According to DFT-PBE, Na2YAuCl6 (space group Fm-3m) has a CBM effective mass of 0.39 m₀.
According to DFT-PBEsol, CsH2PO4 (space group P21) (-1.6% biaxial strain in the (001) plane) (remark: without LO-TO splitting) has a highest Γ-point phonon frequency of 2239 cm^-1. Experimentally, unstrained CsH2PO4 (P21) has a highest zone-centre phonon of 2680 cm⁻¹ (80 K, Raman).
At the SevenNet-0 (machine-learned potential) level, ZrNbN2 (space group P-1) shows an atomic volume of 11.6 Å3/atom.
At the SevenNet-l3i5 (machine-learned potential) level, hcp Ir (space group P63/mmc) shows a Debye temperature derived from elastic moduli of 308.8 K. As measured, Ir (phase not stated) has a Debye temperature of 420 K (low temperature limit).
At the DFT-PBE level, TaB (space group Fm-3m) (on the lattice of TaC) shows a DOS near EF (about ±0.2 eV) of 0.177 states/eV per atom and a Fermi-surface average of vF of 6.682 10⁵ m/s.
According to DFT-PBEsol, PtPdNi2 (space group I-4m2) has a DOS near EF (about ±0.2 eV) of 1.507 states/eV per atom, a Fermi-surface average of vF of 2.505 10⁵ m/s, a spin polarisation near the Fermi level of -63.14 %, a largest atomic spin magnetic moment of 0.743 Bohr magnetons, a direction-averaged Drude plasma frequency of 5.498 eV and an unscreened plasma energy in the basal plane of 5.784 eV.
According to DFT-PBEsol, SiGe (space group P-6m2) (-1.5% biaxial strain in the (10-10) plane) has a minimum optical phonon frequency ω_min at the Γ point (imaginary modes negative) of 59.19 cm^-1.
At the rigid-ion Morse (force field) level, MgZnO2 (space group Pmn21) shows an atomic volume of 11.8 Å3/atom.
According to DFT (LDA), RuCoAs (space group P4/nmm) (remark: doubtful) has a net magnetic moment μ of 0.23 μ_B/atom.
At the DFT-r2SCAN level, Ta3NbC2 (space group Cm) shows a ρ_calc of 13.13 g/cm³ and a mean distance to the closest neighbouring atom of 2.191 Å.
According to DFT-PBE, HfTaNb2Si4 (space group Pmmm) (at 20 GPa) has a longest Si bond length in the first coordination shell of 2.923 Å and a relative change in volume ΔV/V0 of -9.990 %.
According to DFT-PBEsol, WC-type NbN (space group P-6m2) (+1% uniaxial strain along [0001]) has an atomic volume of 10.7 Å3/atom. Measurements on unstrained NbN (P-6m2) find a volume of 10.44 Å³/atom (diffraction).
At the PET-OMat-S (machine-learned potential) level, WMoO6 (space group P4/mmm) (at 6 GPa) (remark: without LO-TO splitting) shows a highest Γ-point phonon frequency of 993 cm^-1.
According to PET-OMAD-S+D3(BJ) (machine-learned potential), Ge3Hf3N8 (space group R-3m) has a G_VRH of 125.5 GPa, a modulus of elasticity (Hill average) of 316.8 GPa, a c11 of 406.2 GPa, a c12 of 131.6 GPa, a c13 of 120.4 GPa and a c33 of 446.5 GPa.
At the PET-MAD-S 1.6 (machine-learned potential) level, MgAg2 (space group Immm) (-0.75% uniaxial strain along [001]) (remark: without LO-TO splitting) shows a highest Γ-point phonon frequency of 216 cm^-1.
At the PET-OMAD-S (machine-learned potential) level, Ge2Bi2Te5 (space group Cm) shows an atomic volume of 31.3 Å3/atom.